Simulation summary

## rhombohedral In$_4$GaAsP$_4$ (R3m)
DFT (PBEsol) results
volume: 24.9 Å³/atom

## VClBr3 (Pmn21), at 3 GPa
HSE06+D3(BJ) results
volume: 26.3 Å³/atom

## orthorhombic LaIn (Imma)
DFT (PBEsol) results
volume: 28.7 Å³/atom

## trigonal CaLaPd$_2$Sb$_2$ (P$\bar{3}$m1)
PBEsol+U results
volume: 24.0 Å³/atom

## ZrPt8 (I4/mmm)
SevenNet-0 (machine-learned potential) results
volume: 16.2 Å³/atom

## tetragonal CdHg$_3$Te$_4$ (I$\bar{4}$2m), P = 3 GPa
DFT (PBEsol) results
volume: 32.4 Å³/atom

## rhombohedral Ga$_2$Sc$_2$AlN$_5$ (R3m)
DFT (PBEsol) results
volume: 9.9 Å³/atom

## rhombohedral MnNi$_3$ (R$\bar{3}$m)
PET-OMat-S (machine-learned potential) results
volume: 11.2 Å³/atom
expt.: MnNi3 (Pm-3m): volume 11.60 Å³/atom (diffraction)

## trigonal TlGeSbCl$_6$ (P312)
OFR2 results
volume: 30.5 Å³/atom

## hexagonal PtSn, (0001)-plane biaxial strain: +1.5%
r2SCAN meta-GGA results
volume: 20.7 Å³/atom
expt.: unstrained PtSn (P63/mmc): volume 19.81 Å³/atom (diffraction)

## Ti4GeSi7 (P4mm)
MS-PBEl results
volume: 14.5 Å³/atom

## Cs2PbSeSO8 (R3m)
r2SCAN meta-GGA results
volume: 17.4 Å³/atom